DFT results

Crystal	Space group	Case	Theory	Remark	Result	observed
wurtzite boron phosphide	-	pressure: 1.5 GPa	WC	-	computed band-gap energy 0.8 eV	BP (adamantine, F-43m) at ambient pressure: band gap 2.0 eV (300 K)
zinc germanium nitride	R-3m	(0001)-plane biaxial strain: +2.4%	PET-OMat-S (machine-learned potential)	-	strain energy 16.17 meV/atom; average in-plane stress (tensile positive) 10.45 GPa	-
osmium diphosphide	Immm	-	PET-OMAD-S (machine-learned potential)	doubtful	maximum zone-centre vibrational frequency of the computational cell 389.9 1/cm	-
beryllium	P63/mmc	(10-10)-plane biaxial strain: +0.75%	PBE	-	density of electronic states g(E) within roughly 0.2 eV on either side of the Fermi level 0.060 states/eV per atom; ħω_p (directional average) 5.553 eV; orientationally averaged ρλ figure of merit 20.04 10⁻¹⁶ Ω m²; strain energy 0.856 meV/atom; average in-plane stress (tensile positive) 2.421 GPa	-
MgHgS2	P-4m2	-1% [001] uniaxial strain	PBE0	-	computed band-gap energy 2.9 eV	-
strontium	Fm-3m	-	PBE	-	volume per atom 49 A^3/atom	volume 56.32 Å³/atom (diffraction)
rock-salt SrS	Fm-3m	at 4 GPa	PET-OMat-S (machine-learned potential)	-	κl,avg (300 K) 17.53 W/m·K; Tr(κL)/3 at room temperature with zero isotopic mass variance 17.74 W/m·K	-
L12 MgAg3	-	(001)-plane biaxial strain: -2.4%	r2SCAN	doubtful	strain energy 4.238 meV/atom	-
Nb6GaSn	Pm-3	-	PBEsol	-	volume per atom 17 A^3/atom	-
zirconium diboride	P6/mmm	keeping the TaB2 lattice	PBEsol	-	out-of-plane (c-axis) ρλ product 26.25 10⁻¹⁶ Ω m²	-
Hf3TiNi4Sn4	P-43m	-	PBEsol	-	ΔEf -0.7 eV/atom	-
NbMo	P4/nmm	2 + 2 superlattice	PBEsol	-	electrical resistivity at 300 K 5 micro-ohm cm	-
rock-salt LiBr	Fm-3m	-	PBE	-	bulk modulus K 26 GPa	bulk modulus 23.8 GPa (rocksalt, 293 K)
half-Heusler ZrNiGe	F-43m	-	PBEsol	doubtful	one-third of the trace of the high-frequency dielectric tensor 20.52; κl,avg (300 K) 19.83 W/m·K; Tr(κL)/3 at room temperature with zero isotopic mass variance 22.84 W/m·K; zero-frequency electronic refractive index (directional average) 4.530	-
ZrScN2	P4/mmm	-	PBE	-	density of electronic states g(E) within roughly 0.4 eV on either side of the Fermi level 0.220 states/eV per atom	-
gold	Fm-3m	-	PBEsol	-	bulk modulus K 175 GPa	bulk modulus 172.5 GPa (single crystal, 300 K, ultrasonic pulse-echo)
Ca2Sb	I4/mmm	-	PET-OMAD-S (machine-learned potential)	-	volume per atom 30 A^3/atom	Ca2Sb (I4mm): volume 30.04 Å³/atom (diffraction)
6H-silicon carbide	-	-	TPSS	doubtful: it includes the strain energy of another functional's geometry	energy relative to zinc blende -0.52 meV/atom	-
chalcopyrite copper gallium diselenide	-	-	PBEsol	-	Hill shear modulus 30.75 GPa; Hill Young's modulus EH 80.58 GPa; second-order elastic constant C11 96.44 GPa; second-order elastic constant C12 57.96 GPa; second-order elastic constant C13 57.95 GPa; second-order elastic constant C33 95.76 GPa	-
Cd3HgSe4	P-43m	-	LDA	-	volume per atom 28 A^3/atom	-
rock-salt SrSe	Fm-3m	-3.6% biaxial strain in the (001) plane, other dimensions held	PBEsol	-	⟨dNN⟩ 2.989 Å; shortest Se nearest-neighbour distance 2.989 Å; maximum first-shell bond length around selenium 3.101 Å	-
Ti2VC3	I4/mmm	-	r2SCAN	-	volume per atom 10 A^3/atom	-
TiAl3-type TaGa3	-	-	PBEsol	-	density ρ 10.52 g/cm³; ⟨dNN⟩ 2.670 Å; lattice constant a 3.776 Å; unit-cell edge length c 8.633 Å; average Ga-site bond length (12 nearest neighbors) 2.802 Å	a = 3.79, c = 8.94 Å (diffraction)
zinc-blende cadmium sulfide	-	pressure: 2 GPa	rSCAN	-	volume per atom 24 A^3/atom	CdS (F-43m) at ambient pressure: volume 24.81 Å³/atom (diffraction)